According to r2SCAN, ordered ZnS0.8Se0.2 [R3m] has a m_e* of 0.18 m₀.

At the PET-OMAD-S (machine-learned potential) level, Mg3Pt2Au [P4/mmm] ((110) plane strained biaxially by +1.5%) shows an energy difference ΔE with respect to the unstrained lattice of 3.590 meV atom⁻¹ and a mean in-plane stress (negative in compression) of 2.337 GPa.

As measured, KAgSe (P4/nmm) has a volume of 25.84 Å³/atom (diffraction). At the r2SCAN+rVV10 level, KAgSe [P4/nmm] shows an atomic volume of 25.4 A^3/atom.

At the PBEsol level, HfPbSi2CGe3 [Cm] shows an atomic volume of 20.3 A^3/atom.

According to r2SCAN, Ta2Si [I4/mcm] ((001) plane strained biaxially by -3%) (remark: without LO-TO splitting) has a maximum zone-center phonon frequency (no LO-TO splitting) of 452 cm^-1.

When unstrained CdSiAs2 (chalcopyrite, I-42d) is measured, the band gap is 1.55 eV (at Γ). At the HISS level, chalcopyrite CdSiAs2 ((100) plane strained biaxially by -1%) shows a computed lowest direct bandgap of 1.933 eV, an energy difference ΔE with respect to the unstrained lattice of 1.684 meV atom⁻¹ and a mean in-plane stress (negative in compression) of -1.159 GPa.

At the r2SCAN level, Y6Pd2LiZn3 [I4mm] shows an atomic volume of 22.5 A^3/atom.

At the PBEsol level, half-Heusler ScNiBi [F-43m] shows a compression modulus of 101 GPa.